Simulation summary

NbVCN (space group Pmm2, #25), same cell size and shape as TaNbCN | PBE | net spin moment 0.14 μB per atom
AuGaSi (space group F-43m, #216) | PW91 | DOS near EF (about ±0.2 eV) 0.358 states/eV per atom | mean carrier speed at the Fermi energy 10.14 10⁵ m/s
Ni₈Ge₃Si (space group Pmm2, #25) | r2SCAN | formation energy per atom -0.30 eV/atom
HfZr3O8 (space group Cmmm) | HSE06 | theoretical VBM–CBM gap 5.35 eV
SnSeTe (space group P3m1), on the lattice of PtSeTe | rev-vdW-DF2 | second-order elastic constant C13 121.4 GPa | second-order elastic constant C33 139.5 GPa | second-order elastic constant C44 36.02 GPa | Voigt-Reuss-Hill Poisson ratio ν_VRH 0.430
Sc₂AlBiO₆ (space group R3, #146), (0001) plane strained biaxially by +1% | PBEsol | strain energy 2.518 meV per atom | average in-plane stress (σxx + σyy)/2 (tensile > 0) 3.632 GPa
Na₆Cl₅I (space group Cmmm, #65), (001) plane strained biaxially by +1% | PBEsol | average electron effective mass 0.37 m_0
GeS, sheet, -0.75% uniaxial strain along a shortest lattice vector | PBE (remark: doubtful) | b 4.567 Å
La₂Rh₂Li (space group P4/mbm, #127) | PBEsol | incompressibility 68 GPa
Rb2Mn3SnO9 (space group P63/m) | PBE+U | unit-cell edge length a 7.454 Å | unit-cell parameter c 10.55 Å
MgCd₃S₃Se (space group R3m, #160) | PET-OMat-S (machine-learned potential) (remark: without LO-TO splitting) | maximum zone-center phonon frequency (no LO-TO splitting) 342 1/cm
MgHfNb₂ (space group Pmm2, #25), under an applied pressure of 8 GPa | PBEsol | volume per atom 18.0 Å³ per atom
ZnTe, +1.5% (001) biaxial strain, out-of-plane dimension fixed | bond-order (force field) | strain energy 4.540 meV per atom | average in-plane stress (σxx + σyy)/2 (tensile > 0) 1.681 GPa
Hf₂WC₃ (space group I4/mmm, #139) | optB86b-vdW | formation energy per atom -0.67 eV/atom
In₂GaSe₂S (space group Cm, #8), (100) plane strained biaxially by +2.4% | PBE+D3(BJ) | strain energy 4.509 meV per atom | average in-plane stress (σxx + σyy)/2 (tensile > 0) 1.200 GPa
SiGe₅N₈ (space group Pm, #6), (001) plane strained biaxially by +3% | r2SCAN (remark: doubtful) | hole effective mass (harmonic mean over directions) 1.343 m_0 | strain energy 24.57 meV per atom
Ti₂TaVSi₄ (space group Pmmm, #47), -1.2% uniaxial strain parallel to [100] | PET-OMat-S (machine-learned potential) | strain energy 0.915 meV per atom | uniaxial stress (+ tensile, − compressive) -1.655 GPa
LiAg₂Tl (space group I4/mmm, #139) | PBEsol | DOS near EF (about ±0.2 eV) 0.317 states/eV per atom
Ge₅Si (space group P-3m1, #164), -3% (0001) biaxial strain, out-of-plane dimension fixed | Tersoff (force field) | lowest zone-center optical phonon frequency (negative if imaginary) 56.22 1/cm
SnGe₂C₃ (space group Cc, #9), chemically ordered, Cc | PBEsol | formation energy per atom 0.53 eV/atom
LiCrS₂ (space group C2/m, #12) | LDA (remark: doubtful: it includes the strain energy of another functional's geometry) | formation energy per atom -1.17 eV/atom
Sr₂ZrSnO₆ (space group Fm-3m, #225) | PBEsol | volume per atom 13.7 Å³ per atom
Sn2WMoS8 (space group Pmm2), +1.5% uniaxial strain along [100] | PBE+D3(BJ) | volume per atom 19.7 Å³ per atom
wurtzite GaP | PBEsol (remark: without LO-TO splitting) | maximum zone-center phonon frequency (no LO-TO splitting) 366 1/cm [observed: GaP (F-43m): highest zone-centre phonon 364.2 cm⁻¹ (far-infrared ellipsometry)]
rutile HfO₂ (space group P4₂/mnm, #136) | SCAN | theoretical VBM–CBM gap 4.46 eV [observed: HfO2 (phase not stated): band gap 5.8 eV]
SrAgOF (space group P4/nmm, #129), under an applied pressure of 8 GPa | PBE | unit-cell edge length a 3.726 Å | unit-cell parameter c 8.425 Å | calculated density 6.543 g/cc | average nearest-neighbor distance ⟨dNN⟩ 2.442 Å | smallest first-neighbour distance of fluorine 2.395 Å | longest center-to-vertex distance in the F coordination polyhedron 2.635 Å
elpasolite Cs₂NaInCl₆ | B3LYP | theoretical VBM–CBM gap 4.89 eV [observed: optical gap 4.9 eV (powder, UV-vis absorption)]
ZrTi₅N₆ (space group C2/m, #12), (001) plane strained biaxially by -1% | PBE | DOS near EF (about ±0.4 eV) 0.416 states/eV per atom | strain energy 3.736 meV per atom | average in-plane stress (σxx + σyy)/2 (tensile > 0) -6.106 GPa
BaLa₂ZrO₆ (space group P2₁/c, #14) | LDA | theoretical min. direct gap 2.378 eV
Hf₄CN₂ (space group F222, #22) | PBEsol | theoretical VBM–CBM gap 0.00 eV
Al₄PAs₂Sb (space group Pmm2, #25), +3% (001) biaxial strain, out-of-plane dimension fixed | PBEsol (remark: doubtful) | low-frequency dielectric constant 12.8
Hf₃NbO₈ (space group I-42m, #121), ε = -1.5% along [001], all other strain components zero | PBE (remark: doubtful: the average over energy may be far from the value at the Fermi level itself, and can even change the other way) | DOS near EF (about ±0.4 eV) 0.341 states/eV per atom